DFT results

| crystal | space group | observed | functional | remark | result |
|---|---|---|---|---|---|
| CdZn2TeSe2 | Cc, No. 9 | - | r²SCAN+rVV10 | - | formation enthalpy -0.67 eV per atom |
| Sc2Ta2N | P4/nmm, No. 129 | - | DFT-r2SCAN | the magnetic order is undecided | net magnetic moment μ 0.05 Bohr magnetons per atom |
| MgFe2Al2GeV2O12 | R3, No. 146 | - | r²SCAN+U | - | bulk modulus K 214 GPa |
| LaTiSbS6 | Cmc21, No. 36 | - | r²SCAN+rVV10 | - | theoretical Eg 0.65 eV |
| Ge2ON2 | C2/c, No. 15 | - | DFT-r2SCAN | - | shear elastic modulus 32 GPa; Young's modulus (Y) 81 GPa |
| lanthanum tantalum oxynitride | Pna21, No. 33 | LaTaON2 (alloy, Imma): band gap 2.0 eV (optical measurement); LaTaON2 (C2/m): band gap 1.99 eV (powder, diffuse reflectance) | r²SCANh | - | theoretical minimum direct band gap 2.30 eV; theoretical band gap with SOC 2.20 eV; density 9.12 g/cm3; signed distance to the hull of all other phases (positive above) 11 meV/atom |
| NaMnCuAsTe | P3m1, No. 156 | - | DFT-r2SCAN | - | shear elastic modulus 17 GPa; Young's modulus (Y) 45 GPa |
| ordered Sn0.7Ge0.3 | C2/m, No. 12 | - | DFT-r2SCAN | - | volume 31.4 Å^3/atom |
| LiBe4H5(BH4)4 | P-4, No. 81 | - | DFT-HSE06 | - | volume 11.3 Å^3/atom |
| Ca2TaTe4 | P1, No. 1 | - | DFT-r2SCAN | - | density 5.84 g/cm3; signed distance to the hull of all other phases (positive above) 44 meV/atom; cohesive energy Ec 4.27 eV per atom; Fermi-level density of states 0.14 per eV per atom |
| ScGaAl2O6 | R3, No. 146 | - | AFQMC on the volume (with the RPA's size correction) | - | V0 (AFQMC) 9.59 Å^3/atom; relative AFQMC correction to the equilibrium volume 0.5 %; auxiliary-field QMC bulk modulus B 227 GPa |
| La2AlSe5 | Cm, No. 8 | - | r²SCAN+rVV10 | - | volume 27.1 Å^3/atom |